## hexagonal close-packed Zn, 5 GPa
SCAN results
V/N: 13.5 Å3/atom
experiment: Zn (P63/mmc) at ambient pressure: volume = 15.21 Å³/atom (diffraction)

## MgCdCo₄O₆ in P3m1, #156, (0001) plane strained biaxially by +1.5%
PET-OMat-S (machine-learned potential) results
V/N: 13.2 Å3/atom

## Pb3S2Se in P-3m1
PET-OMAD-S (machine-learned potential) results
V/N: 26.6 Å3/atom

## ScTaNb₂Mn₂ in Imm2, #44, 5 GPa
revPBE results
V/N: 16.2 Å3/atom

## Pt₆GaBi in P4/mmm, #123
PBE results
V/N: 16.7 Å3/atom

## YCd₄PO₄ in P4/mmm, #123, (001) plane strained biaxially by +2.4%
CHGNet 0.3.0 (machine-learned potential) results
V/N: 17.2 Å3/atom

## CuAu-ordered GaAlN₂ in P4̄m2, #115, under uniaxial strain of -1% in the [001] direction
PET-OMat-S (machine-learned potential) results
V/N: 11.2 Å3/atom

## Mg₂GeSiO₆ in R3, #146
PBEsol results
V/N: 9.3 Å3/atom

## Ta₂Nb₂CN₃ in P3m1, #156, (0001) plane strained biaxially by +1%
PBE results
V/N: 11.0 Å3/atom

## 2H-SiC in P6₃mc, #186, (101̄0) plane strained biaxially by -0.75%
PBEsol+D3(BJ) results
V/N: 10.1 Å3/atom
experiment: unstrained SiC (P63mc): volume = 10.34 Å³/atom (diffraction)

## CaCeZr₂O₇ in Imma, #74, (100) plane strained biaxially by -1.5%
MACE-MPA-0 (machine-learned potential) results
V/N: 13.6 Å3/atom

## Ti₂HgN₂ in P4mm, #99
AM05 results
V/N: 15.6 Å3/atom

## Cu₄Ag₂GaSn in Amm2, #38, (010) plane strained biaxially by -2%
MACE-MPA-0 (machine-learned potential) results
V/N: 15.1 Å3/atom

## AlB₇N₈ in Cm, #8, 2 GPa
r²SCAN+D3(BJ) results
V/N: 9.0 Å3/atom

## PbSnS₂ in R3̄m, #166
PBEsol results
V/N: 24.6 Å3/atom

## YGa2AlN4 in Pm
MACE-MPA-0 (machine-learned potential) results
V/N: 12.9 Å3/atom

## BiSb in P2/c, +1% biaxial strain in the (001) plane
AM05 results
V/N: 34.1 Å3/atom

## InGaPAs in P3m1, #156
PET-OMat-S (machine-learned potential) results
V/N: 25.1 Å3/atom

## Ti2NbN3 in Immm, -1.5% uniaxial strain along [100]
PBE results
V/N: 9.9 Å3/atom

## Mn₂FeNi in P4/mmm, #123, (100) plane strained biaxially by +1.5%
MEAM (force field) results
V/N: 12.1 Å3/atom

## Cd2SSe in Cm, Cm order with 44% unlike pairs
WC results
V/N: 26.6 Å3/atom

## CdHgSe2 in P3m1, -3% biaxial strain in the (11-20) plane
Stillinger-Weber (force field) results
V/N: 27.0 Å3/atom

## RuPt in P6̄m2, #187
optB88-vdW results
V/N: 14.9 Å3/atom

## MgZnSn2O6 in Pm, +0.5% uniaxial strain along [010]
PBEsol results
V/N: 11.8 Å3/atom